Computed values

We ran r2SCAN meta-GGA on Mo₂HfMnZn₂Ba₆O₁₈ (space group #71) and found that its crystal density is 6.92 g/cm³, its energy relative to the most stable decomposition products is 30 meV/atom and its cohesive energy (E_coh) is 5.65 eV/atom.
When Pd₇Se (space group #225) is calculated with HSE06 hybrid DFT, the net magnetic moment μ is 0.3 μB/atom.
We ran r2SCAN+rVV10 on PdSi₄Se₈ (space group #81) and found that its computed energy band gap is 1.4 eV.
When a CuPt₂B(202̄1) slab (space group #194) is calculated with r2SCAN meta-GGA, the surface formation energy is 1.4 J/m2.
We ran r2SCAN+rVV10 on a V_N× center in ZnCa₂N₂ (space group #139) and found that its change in net spin moment caused by a single vacancy is 0.00 Bohr magnetons.
We ran r2SCAN meta-GGA on a ZnIrCa(010) slab (space group #63) and found that its WF is 2.2 eV.
When Fe3CrN4 (space group P-4m2) is calculated with r2SCAN meta-GGA, the bulk modulus B0 is 176 GPa.
We ran an estimate of Ce³⁺'s light (PBEsol ΔSCF and a learned potential's force constants, scaled to measurement) on KGd3O2NI3 (space group C2/m) (site: Gd3) and found that its predicted energy of the 5d–4f luminescence of Ce³⁺ is 2.31 eV.
We ran r2SCAN meta-GGA on a TaYC₂(102) slab (space group #62) and found that its WF is 3.4 eV.
We ran the study of adsorption in HSE06+D4 (starting from r2SCAN's structures) on a TiZrScAgTe₆(0001) slab (space group #149) and found that its CO adsorption energy (HSE06+D4) is -0.67 eV.
We ran r2SCAN meta-GGA on an AlCuPd₂(331) slab (space group #225) and found that its surface formation energy is 1.7 J/m2.
We ran r2SCAN meta-GGA on RbHf6N7 (space group R3m) and found that its crystal density is 11.65 g/cm³, its energy relative to the most stable decomposition products is 33 meV/atom, its cohesive energy (E_coh) is 6.91 eV/atom and its density of states at the Fermi level is 0.21 per eV per atom.
When B₂TeF₆ (space group #152) is calculated with r2SCAN+rVV10, the crystal density is 2.72 g/cm³, the energy relative to the most stable decomposition products is 50 meV/atom and the cohesive energy (E_coh) is 4.90 eV/atom.
We ran r2SCAN meta-GGA on Ti2NiPd5 (space group Cmcm) and found that its net magnetic moment μ is 0.0 μB/atom.
When the (21-32) surface of Sc3NiPt2 (space group P-3m1) (no spin) is calculated with r2SCAN meta-GGA, the surface formation energy is 1.5 J/m2.
When AsN (space group #186) is calculated with HSE06 hybrid DFT, the computed energy band gap is 2.2 eV.
We ran r2SCAN+rVV10 on RbInTeSe (space group Fmmm) and found that its crystal density is 5.10 g/cm³ and its cohesive energy (E_coh) is 3.16 eV/atom.
When NbO(AsO4) (space group Pna21) is calculated with r2SCAN meta-GGA, the crystal density is 3.83 g/cm³, the energy relative to the most stable decomposition products is 7 meV/atom and the cohesive energy (E_coh) is 5.46 eV/atom.
When PbMg2ZrO6 (space group R3) is calculated with r2SCAN meta-GGA, the bulk modulus B0 is 146 GPa.
When a Hf₃GaYGdN₃(101) slab (space group #12) is calculated with r2SCAN meta-GGA, the WF is 3.5 eV.
When RbKNa₂Bi₂Si₂O₁₃C₂ (space group #1) is calculated with r2SCAN+rVV10, without spin-orbit coupling, averaged at 300 K, over all directions, the avg. mh* is 14.17 mₑ.
We ran r2SCAN+rVV10 on an AlInSb₂(120) slab (space group #33) and found that its surface formation energy is 0.6 J/m2.
We ran r2SCAN meta-GGA on Ti8Al2SbN4 (space group Pmm2) and found that its atomic volume is 14 Å³ per atom.
When the (01-18) surface of MgGaSbTe (space group R3m) is calculated with r2SCAN+rVV10, the surface formation energy is 0.5 J/m2.
When InMg₄Te₃₀O₆₅ (space group #148) is calculated with r2SCAN meta-GGA, the atomic volume is 15 Å³ per atom.
We ran r2SCAN+rVV10 on a Pt₂Se₃(0001) slab (space group #166) and found that its surface formation energy is 0.2 J/m2.
When RhPrGe₂ (space group #63) is calculated with r2SCAN meta-GGA, the ΔEf is -0.9 eV/atom.
We ran r2SCAN, against HSE06's band edges on a Niᵢ center in Hf₃GeSi₂O₁₂ (space group #15) and found that its defect donor level below the conduction band edge is 2.02 eV, its acceptor level above the VBM is 4.98 eV and its distance of the deepest charge transition level from the closer band edge is 2.82 eV.
We ran r2SCAN+rVV10 on an In₂SiSe₄(010) slab (space group #23) and found that its surface formation energy is 0.2 J/m2.
When Zn₉CuNi₁₂RbSb₂ (space group #123) is calculated with r2SCAN meta-GGA, the weighted surface energy of the Wulff shape is 0.65 J/m2, the percentage area of the main crystallographic form in the equilibrium habit is 69 %, the Wulff shape flatness is 4.52, the elongation ratio of the Wulff shape is 1, the sphericity (Wulff construction) is 0.65 and the ΔEf (5 nm particle) is -0.121 eV/atom.
We ran r2SCAN meta-GGA on OsGaO₄ (space group #12) and found that its ΔEf is -1.5 eV/atom.
We ran r2SCANh on GaCuK₂S₃ (space group #12) and found that its atomic volume is 27 Å³ per atom.